Calculated properties

Crystal	Symmetry	Case	Functional	Remark	Result	experiment
Mo4S3Se4Te	P3m1	-	r²SCAN+D3(BJ)	-	crystal density 6.390 g/cm³; mean distance to the closest neighbouring atom 2.494 angstrom; cell length a 3.277 angstrom; lattice parameter c 25.81 angstrom; average Mo-site bond length (6 nearest neighbors) 2.506 angstrom	-
WMoN2	Cc, #9	-	r2SCAN	-	density of electronic states g(E) within roughly 0.4 eV on either side of the Fermi level 0.316 states/eV per atom	-
ZrTiGe2	P-6m2, #187	initial structure: P-6m2	PET-OMAD-S (machine-learned potential)	-	atomic volume 18.4 Å3/atom	-
δ-GaSe	P6_3mc, #186	-	PBE+D3	-	calculated minimum direct energy gap 0.734 eV	GaSe (P63mc): band gap = 2.3 eV (film, 3 layers, 77 K, scanning tunnelling spectroscopy)
Ga4Al2N3P3	P3m1, #156	-	LDA	-	E_form -0.51 eV/atom	-
CuInTe2	P4/mmm, #123	-	LDA	doubtful: it includes the strain energy of another functional's geometry	energy relative to the P3m1 phase 149.4 meV atom⁻¹	-
AlB5N4P2	P3m1, #156	-	PET-OMat-S (machine-learned potential)	doubtful: it includes the strain energy of another functional's geometry	E_form -0.21 eV/atom	-
B2NAs	P-4m2, #115	uniaxially strained by -0.5% along [001]	GFN1-xTB (tight binding)	-	calculated bandgap energy 2.03 eV	-